## SnMoTe4 (tin molybdenum telluride) in P2/m
vdW-DF results
computed E_gap: 0.00 eV

## YReOs2Si2 (yttrium rhenium osmium silicide) in Cmmm
optB88-vdW results
remark: doubtful
density of states within about 0.2 eV of the Fermi energy: 0.728 states/eV per atom

## BaLa3P3S in P-6m2, at the lattice parameters of BaLa3As3S
PBE results
average nearest-neighbour interatomic distance: 2.994 Å
average distance from the P site to its first coordination shell: 3.007 Å

## Al6PAs3Sb2 in Pmm2, uniaxial [010] strain of +1.2%
HSE06@PBE results
computed E_gap: 1.40 eV

## CrNbN2 (chromium niobium nitride) in R-3m
LDA (VWN) results
magnetic moment per atom: 0.42 Bohr magnetons per atom

## V3WS4Se4 in P-6m2
PBE+D3(BJ) results
calculated density: 5.971 g/cm³
average nearest-neighbour interatomic distance: 2.414 Å
length of lattice vector a: 3.212 Å
c: 24.30 Å
⟨dNN⟩ (W site, 6-fold coordination): 2.420 Å

## zinc silicon nitride (ZnSiN2) in P3m1
PBE results
c13: 78.95 GPa
c33: 369.3 GPa
c44: 72.32 GPa

## Pb3HgSe4 (lead mercury selenide) in R-3m
PBE results
computed Eg^dir: 0.493 eV

## Hg3SeTe2 in P3m1
PET-OMAD-S (machine-learned potential) results
bulk modulus B: 43 GPa

## ZrCrO5 (zirconium chromium oxide) in Pm
PET-MAD-S 1.6 (machine-learned potential) results
remark: without LO-TO splitting
top zone-centre optical mode: 859 1/cm

## Zr2TiNbC2Si2 in Pmm2, biaxially strained by +1.6% in the (010) plane
PBEsol results
volume: 15.4 Å3/atom

## strontium metaniobate (SrNb2O6) in P4/mmm
MACE-MPA-0 (machine-learned potential) results
volume: 14.3 Å3/atom
experiment: SrNb2O6 (P21/c): volume = 13.18 Å³/atom (diffraction)

## CoZnOS in P3m1, -2.4% biaxial strain in the (0001) plane
PBEsol results
volume: 14.2 Å3/atom

## ordered Ga0.75Al0.25N in P3m1, uniaxial [0001] strain of +2%
PBE results
remark: without LO-TO splitting
top zone-centre optical mode: 718 1/cm

## KSbS2 in R-3m
PBE results
electron effective mass m*: 0.25 m0

## Nb2CuAl intermetallic in Pmmm, biaxially strained by -1% in the (001) plane
LAK results
density of states within about 0.2 eV of the Fermi energy: 0.485 states/eV per atom
avg. Fermi velocity vF: 4.388 10⁵ m/s

## WSnO4 (tungsten tin oxide) in Pnna
r2SCAN results
maximum first-shell bond length around tin: 2.371 Å

## AgCu4NiSn2 intermetallic in Amm2
PBEsol results
density of states within about 0.2 eV of the Fermi energy: 0.383 states/eV per atom

## OsO3 in Pm-3m
PET-MAD-S 1.6 (machine-learned potential) results
volume: 13.0 Å3/atom

## SbFeSe3 in R3, uniaxial [11-20] strain of +1.6%
PBEsol results
computed E_gap: 0.00 eV

## Li2CdSiSe4 in I-4
PBEsol results
orientationally averaged effective hole mass (harmonic average): 0.918 m0

## HfPtS2Se2 in Imm2
PBEsol results
remark: doubtful: the gap is so narrow that the bands may be inverted
electron effective mass m*: 0.38 m0

## ScAlO3 in Cm
PBE results
volume: 10.8 Å3/atom
experiment: ScAlO3 (Pnma): volume = 9.30 Å³/atom (283 K, diffraction)

## MgLaLuSe4 (magnesium lanthanum lutetium selenide) in I4mm
PBEsol results
electron effective mass m*: 0.54 m0